Simulation summary

zinc-blende gallium arsenide [F-43m], ε_[111] = +1.2%, uniaxial
functional: N12-SX
V/N: 23.2 Å³/atom
experiment: unstrained GaAs (F-43m): volume 22.59 Å³/atom (diffraction)

CsAuHgTe2 [Cmme]
functional: vdW-DF3-opt2
V/N: 36.6 Å³/atom

In6PSb5 [Pmm2]
functional: PBEsol
V/N: 32.9 Å³/atom

NaRuF6 [R-3], +0.5% biaxial strain parallel to (0001)
functional: r2SCANh
net magnetization: 0.38 Bohr magnetons per atom

SnPtS2TeSe [C2/m], ε_[010] = -2.4%, uniaxial
functional: rVV10
V/N: 24.6 Å³/atom

Sn3Si [P-4m2]
functional: r2SCAN
remark: metallic, and in good metals electrons carry most of the heat; the lattice part leaves out scattering by electrons, so may be too high
κl,avg (300 K): 21.23 W/m-K
κL (⊥ c, 300 K): 22.61 W/m-K
κL,c(300 K): 18.47 W/m-K
average lattice thermal conductivity of the isotopically pure crystal at 300 K: 22.81 W/m-K

MgPtSi [F-43m]
functional: HSE06
min. optical phonon freq. at Γ (imag. as negative): 196.8 cm⁻¹

Cs2MgPbTe4 [I-42m]
functional: MS-B86bl
V/N: 44.1 Å³/atom